[HSE06@PBE] NaHS, (100) slab, about 11 Å thick (on the ordered crystal's own axes), with Li for the outermost Na: theoretical smallest direct gap = 4.215 eV
[DFT (LDA)] PbSnO2 (No. 129), freestanding sheet, 3 layers: theoretical smallest direct gap = 1.675 eV
[DFT-PBE] 2H-SiC (No. 186), (10-10) face, 5.4 Å film, hydrogen-capped: theoretical smallest direct gap = 3.466 eV [observed: bulk SiC (cubic, F-43m): smallest direct gap 6.0 eV (300 K)]
[DFT-HSE06] BiAgS (No. 62), (010) face, 4.4 Å film: theoretical smallest direct gap = 0.989 eV
[HSE06@PBE] Ga3P2As (Imm2): theoretical smallest direct gap = 1.851 eV
[DFT (LDA)] ordered Sn0.5Ge0.5Se (No. 11), freestanding sheet, 3 layers: theoretical smallest direct gap = 0.857 eV
[HSE06@PBE] CdMg5O6 (No. 12), (100) face, 13.9 Å film: theoretical smallest direct gap = 2.547 eV
[PW91] Cu2GeSe3 (No. 9), (010) face, 17.6 Å film (remark: doubtful: the gap is so narrow that the bands may be crossed or inverted): theoretical smallest direct gap = 0.120 eV [observed: bulk Cu2GeSe3 (Cc): band gap 0.81 eV (300 K, optical absorption edge)]